DFT results

PdNi₂ [P3̄m1, no. 164], (112̄0) slab, 6.5 Å thick film by PBEsol → mean distance to the nearest neighbour 2.406 Å, distance between the film's outermost nuclei 5.413 Å, shortest distance between two atoms 2.336 Å
vacancy-ordered double perovskite Rb2PtCl6 [Fm-3m], Se substituting for Cl, 16.7% Se by PBEsol → mean distance from the doped site to its nearest neighbour 2.414 Å, change in volume per atom 0.320 %
TiCu [P4/mmm, no. 123], (110) slab, 3.7 Å thick film by PBE (remark: doubtful: it includes the strain energy of another functional's geometry) → surface energy 1.61 J/m2
breithauptite (nickel monoantimonide), (112̄0) slab, 7.8 Å thick film by r²SCAN → density of states within about 0.4 eV of the Fermi level 0.575 states/eV per atom
Ti₂CoCuSb₂ [R3m, no. 160], (112̄0) slab, 6.3 Å thick film by revPBE → calculated band gap 0.00 eV
rutile stannic oxide [P4₂/mnm, no. 136], N incorporated on the O sublattice, substitution level 1/16 by PBE0@PBE → calculated widest gap near the Fermi level 3.466 eV, calculated gap between filled and empty levels 3.466 eV, net spin moment of the cell 1 μB, largest spin moment on one atom 0.308 μB [expt.: undoped SnO2 (rutile, P42/mnm): band gap 3.8 eV (powder, UV-vis-NIR diffuse reflectance)]
TiCoSi [Pnma, no. 62] by SevenNet-l3i5 (machine-learned potential) → formation energy -0.88 eV/atom
LiGe₂N₃ [Cmc2₁, no. 36], neutral Li self-interstitial, calculated in a cell of 36 atoms by r²SCAN → largest shift of a host atom 0.791 Å
titanium(II) selenide [Pnma, no. 62], (100) slab, 12.8 Å thick film by PBEsol → surface energy 1.75 J/m2
fcc nickel, (311) slab, 8.3 Å thick film by LDA → magnetic moment 0.62 μB/atom
GaAlGeO₅ [Pc, no. 7], Sn incorporated on the Ga sublattice (6-fold site), substitution level 1/4 by PBE → lattice constant a 5.939 Å, lattice constant b 8.242 Å, lattice constant c 10.28 Å, mean distance from the doped site to its 6 nearest neighbours 2.183 Å, change in volume per atom 4.415 %
manganese monosulfide [R3̄m, no. 166], Cl incorporated on the S sublattice, substitution level 1/14 by MACE-MPA-0 (machine-learned potential) → substitution energy 0.26 eV
In₂AlAs₂Sb [P3m1, no. 156], neutral In-site vacancy (next to 4 As), 24-atom simulation cell, with respect to the elemental phases by PBEsol (remark: doubtful) → formation energy 2.55 eV
antifluorite diiridium phosphide, (111) slab, 12.9 Å thick film by LDA → work function 5.31 eV
hafnium dioxide [Pca2₁, no. 29] by PBE0@PBE → calculated band gap 6.92 eV [expt.: HfO2 (monoclinic, P21/c): band gap 5.7 eV]
L21 MnFe₂Al, neutral Mn-on-Al antisite, calculated in a cell of 32 atoms by PBE → density of states within about 0.4 eV of the Fermi level 0.972 states/eV per atom, spin polarisation near the Fermi level 77.29 %, net spin moment of the cell 20 μB, largest spin moment on one atom 2.539 μB
TiPtSiGe [Pmn2₁, no. 31] by PET-OMAD-S (machine-learned potential) → lowest optical phonon at the zone centre (negative if imaginary) 76.38 cm⁻¹
La2SO6 [C2/c], (001) surface, 16.1 Å film by LDA → electron affinity 1.08 eV
rutile-type chromium(IV) oxide, Al incorporated on the Cr sublattice, substitution level 1/8 by HSE06 → net spin moment of the cell 13 μB, largest spin moment on one atom 2.328 μB
In₂Al₃PAs₄ [Imm2, no. 44], (010) slab, 4.1 Å thick film by PBEsol → calculated band gap 1.59 eV
Pt2Mo-type VNi₂, (001) slab, 7.5 Å thick film by r²SCAN → density of states within about 0.2 eV of the Fermi level 1.369 states/eV per atom
ilmenite-type LN [R3̄, no. 148] by PBE → bulk modulus 82 GPa [expt.: LiNbO3 (trigonal, R3c): bulk modulus 114.9 GPa (single crystal, 293 K, Hill average of single-crystal constants, adiabatic, resonance)]
tungsten monocarbide [Cmcm, no. 63], (001) slab, 8.9 Å thick film by PBE → calculated band gap 0.00 eV [expt.: bulk WC (P-6m2): band gap 0 eV (a metal, no gap)]
NbBiCl [P3m1, no. 156], freestanding sheet, 3-layer by r²SCAN → density of states within about 0.2 eV of the Fermi level 0.511 states/eV per atom
Mo4SSe7 [Cm], sheet, 1 layer by r2SCAN+rVV10 → hole mass (harmonic mean over directions) 0.598 m_e
HfPtS2Se2 [Imm2], (110) surface, 15.8 Å film by r²SCAN (remark: doubtful: it includes the strain energy of another functional's geometry) → surface energy 0.55 J/m2
CoPdSi₂ [P2₁, no. 4], (100) slab, 9.2 Å thick film by PBEsol → mean distance to the nearest neighbour 2.354 Å, distance between the film's outermost nuclei 7.617 Å, shortest distance between two atoms 2.284 Å
ordered GaP₀.₈As₀.₂ [R3m, no. 160], (112̄0) slab, 5.8 Å thick film by PET-OMAD-S+D3(BJ) (machine-learned potential) → surface energy 1.14 J/m2
Al₂ZrO₅ [Cmcm, no. 63] by r²SCAN → hole mass (harmonic mean over directions) 1.183 m_e
Ru₂PtNi [P4mm, no. 99], (110) slab, 3.8 Å thick film by WC → work function 5.28 eV
ordered Sb₂Se₁.₅Te₁.₅ [C2/m, no. 12], (010) slab, 8.3 Å thick film by PBEsol+D3(BJ) (remark: doubtful: it includes the strain energy of another functional's geometry) → surface energy 0.69 J/m2
OsSe2 [Pa-3], (001) surface, 11.9 Å film by PW91 (remark: doubtful: it includes the strain energy of another functional's geometry) → surface energy 1.15 J/m2